First-principles data

Q: What does r2SCAN meta-GGA give for Sc2PdZn6 (C2/m)?
A: The mean density of states in a window of roughly ±0.2 eV centred on EF is 0.450 states/eV per atom.

Q: What does r2SCAN meta-GGA give for YbAuSb (P6_3mc)?
A: The length of lattice vector a is 4.669 Å, the lattice constant c is 7.653 Å, the calculated density is 11.30 g/cm³, the avg. NN distance rNN is 2.873 Å and the minimum interatomic distance is 2.786 Å.
As measured, YbAuSb (P63mc) has a = 4.452, c = 7.995 Å (diffraction).

Task: estimate the PET-OMat-S (machine-learned potential) result for PbCd3Se2Te2(010) (Amm2) (15.1 Å thin film).
Answer: surface energy σ 0.11 J/m²

Q: What does MACE-MPA-0 (machine-learned potential) give for inverse Heusler Mn2FeGa (F-43m) (remark: without LO-TO splitting)?
A: The highest phonon wavenumber at q = 0 (without LO–TO splitting) is 240 cm⁻¹.

Q: What does MACE-MPA-0 (machine-learned potential) give for LaB4C4 (P-6m2)?
A: The max. Γ phonon freq. (computed cell) is 905.0 cm⁻¹.

Q: What does DFT (PBEsol) give for a neutral magnesium monovacancy in MgCu2 (P6_3/mmc) (in the copper-rich limit, using a cell of 36 atoms) (remark: doubtful)?
A: The formation energy E_f is 1.55 eV.

Q: What does DFT (PBEsol) give for a neutral carbon monovacancy (site 1 of 4) in Ti5V3C4 (Cm) (36-atom simulation cell)?
A: The mean density of states in a window of roughly ±0.4 eV centred on EF is 0.760 states/eV per atom.

Task: estimate the HISS result for a sheet of ScBi2SbTe6 (Pm) (1 layer) (remark: doubtful).
Answer: conduction band minimum below the vacuum level 4.35 eV

Task: estimate the optB88-vdW result for a neutral sulfur monovacancy (next to 2 Hf and 1 Zr) in Hf2Zr2SnS10 (P-1) (30-atom supercell, referenced to the pure elements) (remark: doubtful: it includes the strain energy of another functional's geometry).
Answer: formation energy E_f 3.21 eV

Task: estimate the rVV10 result for PtSe4 (P2_1/c) (remark: without LO-TO splitting).
Answer: highest phonon wavenumber at q = 0 (without LO–TO splitting) 224 cm⁻¹

Task: estimate the vdW-DF-cx result for a chromium-for-vanadium substitution in tetragonal scheelite BiVO4 (I4_1/a) (substitution level 1/4).
Answer: net spin magnetisation per cell 1 μB and largest on-site spin moment 0.820 μB

Task: estimate the r2SCAN meta-GGA result for TiSi2-type TiGe2.
Answer: enthalpy of formation -0.40 eV/atom

Task: estimate the LAK result for a neutral zirconium-on-chromium antisite in C15 ZrCr2 (24-atom simulation cell).
Answer: mean density of states in a window of roughly ±0.4 eV centred on EF 0.803 states/eV per atom

Task: estimate the PET-MAD-S 1.6 (machine-learned potential) result for FrAsH (C2/m) (remark: doubtful: it relaxed to a cell whose proportions differ from the given one's by over 8%; without LO-TO splitting).
Answer: highest phonon wavenumber at q = 0 (without LO–TO splitting) 2031 cm⁻¹

Q: What does r2SCAN+rVV10 give for LaNiRuGe2(100) (I-4m2) (12.2 Å thin film)?
A: The vacuum work function is 3.83 eV.

Task: estimate the r2SCAN meta-GGA result for a neutral aluminum-on-titanium antisite in ScTiAl6 (P4/mmm) (64-atom simulation cell).
Answer: average nearest-neighbor outward relaxation at the defect site -0.013 Å and displacement d_max of the most displaced host atom 0.042 Å

Task: estimate the r2SCAN meta-GGA result for an antimony-for-zinc substitution (3-fold site) in CdZnSiO4 (Cm) (substitution level 1/4).
Answer: length of lattice vector a 10.43 Å, cell length b 5.590 Å, lattice constant c 6.564 Å, mean dopant–neighbour distance over the 3 closest atoms 2.074 Å and relative change in volume per atom 1.920 %

Q: What does PET-MAD-S 1.6 (machine-learned potential) give for Zr3NbCu2 (P4/mmm)?
A: The enthalpy of formation is -0.05 eV/atom.

Q: What does AM05 give for a (001) film of NbNi2 (about 11 Å thick (on the ordered crystal's own axes), with W for the outermost Nb)?
A: The mean density of states in a window of roughly ±0.2 eV centred on EF is 0.824 states/eV per atom.

Q: What does DFT-LDA give for Na2NiSe2 (Cmc2_1)?
A: The atomic volume is 19.7 Å3/atom.

Task: estimate the DFT (PBEsol) result for a (110) film of CaYS2 (about 11 Å thick ({100} on the underlying cubic axes)).
Answer: length of lattice vector a 5.517 Å, cell length b 5.527 Å, avg. NN distance rNN 2.696 Å and thickness between the outermost atoms 8.459 Å

Task: estimate the SevenNet-l3i5 (machine-learned potential) result for ZrO2 (Pbcn).
Answer: bulk modulus B0 140 GPa
As measured, ZrO2 (ZrO2 type, 7-coordinated, P21/c) has a bulk modulus of 210 GPa.

Q: What does LAK give for a neutral ytterbium monovacancy in MgCu2-type YbFe2 (24-atom simulation cell) (remark: 4f moments left out)?
A: The spin polarisation near the Fermi level is -70.35 %, the net spin magnetisation per cell is 38.8 μB and the largest on-site spin moment is 2.799 μB.

Task: estimate the HSE06 hybrid DFT result for TaNbIn(100) (I4mm) (3.5 Å thin film) (remark: doubtful: it includes the strain energy of another functional's geometry).
Answer: surface energy σ 2.19 J/m²